DFT results

MgMn2Rh3 in P4/mmm by DFT (PBEsol) -> net magnetization 1.25 Bohr magnetons per atom
Fe2PtCo2Ni2 in C2/m by DFT (PBEsol) -> D(E) averaged from about 0.2 eV below to about 0.2 eV above E_F 0.992 states/eV per atom, spin polarisation near the Fermi level -67.93 %, max. atomic spin moment m_s 2.687 μB
half-Heusler NiMnSb in F-43m, +1.5% biaxial strain in the (001) plane by r2SCAN meta-GGA -> D(E) averaged from about 0.2 eV below to about 0.2 eV above E_F 0.274 states/eV per atom, average v_F 7.930 10⁵ m/s, spin polarisation near the Fermi level 61.17 %, max. atomic spin moment m_s 3.915 μB; vs measured: unstrained NiMnSb (F-43m): ordered moment 3.79 μB (for Mn, at 15 K, by polarised neutron scattering)
LiFeF6 in R-3 by DFT (PBEsol) (remark: doubtful) -> harmonic average of the effective mass of holes over crystal directions 8.644 m_0, Hill-averaged Poisson ratio 0.274